{"formula": "Te2Se", "sg": "R3m", "case": "+2.4% biaxial strain in the (0001) plane", "xc": "MN15", "calculated band gap Eg [eV]": 1.49}
{"formula": "HfSn2", "sg": "Cmcm, #63", "xc": "optPBE-vdW", "average DOS within approximately ±0.2 eV of the Fermi level [states/eV per atom]": 0.391}
{"formula": "HfZrTi2S8", "sg": "P3m1, #156", "case": "ε = -3% along [11-20], all other strain components zero", "xc": "r2SCAN+D3(BJ)", "remark": "without LO-TO splitting", "highest Γ-point phonon frequency [cm-1]": 390}
{"formula": "CsI2", "sg": "C2/m, #12", "case": "+2% biaxial (100) strain at constant perpendicular cell length", "xc": "HSE06", "calculated direct gap Eg,dir [eV]": 2.393}
{"formula": "K2ZnSiTe4", "sg": "I-42m, #121", "xc": "LDA", "CBM effective mass [mₑ]": 0.28}
{"formula": "LiYSe2", "sg": "I4_1/amd, #141", "case": "keeping the LiYS2 lattice", "xc": "AM05", "calculated direct gap Eg,dir [eV]": 1.193}
{"formula": "zirconium(IV) sulfide", "sg": "R-3m, #166", "case": "+0.5% isotropic strain within the (0001) plane", "xc": "rVV10", "calculated direct gap Eg,dir [eV]": 1.371}
{"formula": "HfSe2I2", "sg": "C2/m, #12", "xc": "r2SCAN+D3(BJ)-ATM", "calculated direct gap Eg,dir [eV]": 1.598}
{"formula": "dilithium peroxide", "sg": "P4_2/mnm, #136", "case": "+1.6% [100] uniaxial strain", "xc": "HSE06", "calculated band gap Eg [eV]": 5.54, "lab value": "unstrained LiO (P63/mmc): optical gap = 3.0 eV (powder, 295 K, UV/Vis diffuse reflectance)"}
{"formula": "AlIn3N2PAs", "sg": "Cm", "xc": "PBEsol", "E_f [eV atom⁻¹]": -0.10}
{"formula": "TiSn3O8", "sg": "C222", "xc": "HSE06", "calculated band gap Eg [eV]": 4.40}
{"formula": "SrNiCu2", "sg": "R3m, #160", "xc": "r²SCAN", "frequency of the lowest Γ-point optical mode (negative values denote imaginary frequencies) [cm-1]": 62.27}
{"formula": "AgZn2Ga", "sg": "R3m", "case": "+3.38% shear strain between [1-100] and [11-20]", "xc": "PBEsol", "remark": "without LO-TO splitting", "highest Γ-point phonon frequency [cm-1]": 209}
{"formula": "rock-salt ZrC", "sg": "Fm-3m", "xc": "rSCAN", "E_f [eV atom⁻¹]": -1.07, "lab value": "formation enthalpy = -197 kJ/mol (cubic)"}
{"formula": "PtPdAl2", "sg": "Fm-3m, #225", "xc": "r²SCAN", "remark": "doubtful: two programs disagree under PBEsol", "λep": 0.636}
{"formula": "Ru2B", "sg": "Pnnm, #58", "xc": "r²SCAN", "average DOS within approximately ±0.4 eV of the Fermi level [states/eV per atom]": 0.867, "maximum zone-centre vibrational frequency of the computational cell [cm-1]": 660.5}
{"formula": "Zr5Al", "sg": "Cmmm", "xc": "PBEsol", "volume per atom [A^3/atom]": 21.0}
{"formula": "Ba4Li3AgAs4", "sg": "Imm2, #44", "xc": "TASK", "mh* (harmonic average over directions) [mₑ]": 0.363}
{"formula": "Hf2SnS4Se2", "sg": "P3m1", "xc": "rVV10", "remark": "without LO-TO splitting", "highest Γ-point phonon frequency [cm-1]": 317}
{"formula": "nickel(II) orthosilicate spinel", "xc": "Hartree-Fock", "frequency of the lowest Γ-point optical mode (negative values denote imaginary frequencies) [cm-1]": 163.4}
{"formula": "InGa4Sb5", "sg": "I-4, #82", "xc": "optB88-vdW", "calculated band gap Eg [eV]": 0.00}
{"formula": "In3SbSe2", "sg": "Immm, #71", "case": "0.5 GPa", "xc": "r2SCAN+SOC", "average DOS within approximately ±0.2 eV of the Fermi level [states/eV per atom]": 0.273}
{"formula": "Ti5W4", "sg": "P-3m1, #164", "xc": "PBEsol", "volume per atom [A^3/atom]": 15.8}
{"formula": "B1 barium monoxide", "case": "1 GPa", "xc": "PBEsol", "remark": "without LO-TO splitting", "highest Γ-point phonon frequency [cm-1]": 87, "lab value": "BaO (Fm-3m) at ambient pressure: highest zone-centre phonon = 146 cm⁻¹ (infrared TO mode)"}
{"formula": "zirconium fluoride", "sg": "Fdd2, #43", "xc": "r2SCAN0", "calculated band gap Eg [eV]": 9.59}
{"formula": "Ag2ZnPbTe4", "sg": "I-4, #82", "xc": "SevenNet-0 (machine-learned potential)", "remark": "without LO-TO splitting", "highest Γ-point phonon frequency [cm-1]": 153}
{"formula": "BaZn2GeAl", "sg": "I4mm", "case": "on the lattice of BaZn2GeSi", "xc": "PBEsol", "ρph(300 K) in the ab plane [micro-ohm cm]": 24.07, "phonon resistivity ρph parallel to c at T = 300 K [micro-ohm cm]": 23.80, "λep": 0.469, "electron MFP at 300 K [nm]": 7.093}
{"formula": "LaMo2Si2C", "sg": "P4/mmm", "xc": "PBEsol", "E_f [eV atom⁻¹]": -0.55}
{"formula": "BeZnSn2As4", "sg": "I-42m, #121", "xc": "PBEsol", "E_f [eV atom⁻¹]": -0.15}
{"formula": "Ti4MoAl", "sg": "P4/mmm", "case": "on the lattice of V4MoAl", "xc": "rev-vdW-DF2", "average DOS within approximately ±0.2 eV of the Fermi level [states/eV per atom]": 1.145}
{"formula": "vanadium diboride", "sg": "R-3m, #166", "case": "-1.6% [0001] uniaxial strain", "xc": "SevenNet-0 (machine-learned potential)", "remark": "without LO-TO splitting", "highest Γ-point phonon frequency [cm-1]": 984}
{"formula": "CoInSb", "sg": "F-43m, #216", "xc": "PBEsol+DMFT", "largest screened d-shell local moment in the paramagnetic phase [μB]": 0.172, "largest instantaneous d-shell moment m_inst [μB]": 1.347, "m*/m_band": 1.331}